First-principles data

- CsCu3S3 [Pm-3n], (110) surface: r2SCAN meta-GGA work function 3.5 eV
- Hf<sub>3</sub>W<sub>2</sub>Si<sub>3</sub>B [#193], (21-30) surface: r2SCAN meta-GGA work function 4.4 eV
- OF<sub>2</sub> [#41]: rev-vdW-DF2 magnetic moment per atom 0.0 Bohr magnetons per atom
- NaCu<sub>5</sub>V<sub>2</sub>S<sub>8</sub> [#111], (001) surface: r2SCAN meta-GGA ionization potential 4.1 eV
- NbOI2 [C2], (100) surface: r2SCAN+rVV10 surface energy σ 0.1 J/m^2
- ZnAl<sub>3</sub>GeN<sub>5</sub> [#1]: r2SCAN meta-GGA ε<sub>s</sub> 9
- Be<sub>2</sub>AlF<sub>7</sub> [#149], temperature: 300, grain: 20: Boltzmann equation in r2SCAN κ<sub>l</sub>,avg (300 K, phonon BTE, r2SCAN) 9.88 W/(m K), lattice thermal conductivity along the least conductive direction at 300 K (BTE, r2SCAN) 9.22 W/(m K), κ<sub>ph</sub> anisotropy ratio (max/min, 300 K, r2SCAN-BTE) 1.11, average relative linewidth ⟨Γ/ω⟩ at 300 K from the r2SCAN phonon Boltzmann equation 1.53 %, off-diagonal fraction κ<sub>OD</sub>/κ<sub>L</sub> at 300 K (BTE, r2SCAN) 3.18 %, isotropically averaged lattice contribution to the thermal conductivity for a crystallite size of 20 nm at 300 K (DFT, r2SCAN) 4.2 W/(m K)
- In2O3 [C2/m]: HSE06 hybrid DFT calculated energy band gap 2.5 eV [measured: In2O3 (cubic bixbyite, Ia-3): band gap = 2.9 eV]